First-principles data

Compound  Symmetry  Case  Functional  Result  experiment
skutterudite Co2Ge3S3(0001) surface  -  spin polarisation off  DFT-r2SCAN  surface energy 1.20 J/m2  -
K2AgSbS3  P213  -  r²SCAN+rVV10  calculated bandgap energy 2.43 eV  -
RbSc3Th2Se6  P-3m1  (01-14) surface  DFT-r2SCAN  surface energy 0.50 J/m2  -
hexagonal TiWC2(10-10) surface  P63/mmc, No. 194  -  DFT-r2SCAN  electron work function 4.19 eV  -
L12 Cu3Ag  Pm-3m  (111) surface  r²SCAN+rVV10  electron work function 4.77 eV  -
trigonal Zn6Al10B  P-3m1, No. 164  -  DFT-r2SCAN  net magnetic moment μ 0.00 Bohr magnetons per atom  -
monoclinic Sr9B8O7N12  Pm, No. 6  -  r²SCAN+rVV10  largest atom-resolved magnetic moment 0.28 μB; saturation magnetisation μ_0M_s 0.00 T; energy change from FM to the most stable non-FM ordering -63 meV per magnetic atom  -
Bi2WO6  C2/m  -  r²SCAN+rVV10  average volume per atom 13.7 Å³ per atom  volume 14.40 Å³/atom (diffraction)
K2Hf6P3Te6  P-31m  -  r²SCAN+rVV10  density 7.40 g/cc; signed distance to the hull of all other phases (positive above) -25 meV per atom; cohesive energy 5.22 eV atom⁻¹; electronic density of states at the Fermi level N(E_F) 0.27 per eV per atom  -
orthorhombic Sr4SiTeSe  Pnma, No. 62  -  r²SCAN+rVV10  net magnetic moment μ 0.00 Bohr magnetons per atom  -
cubic LaPt3(210) surface  Pm-3m, No. 221  -  DFT-r2SCAN  electron work function 3.64 eV  -
Ca4Ta2O9  P-3c1  -  a hybrid's calculation of manganese's light (HSE06 ΔSCF on r²SCAN+U's structure, scaled to measurement)  emission energy E_em of Mn²⁺ 2 eV  -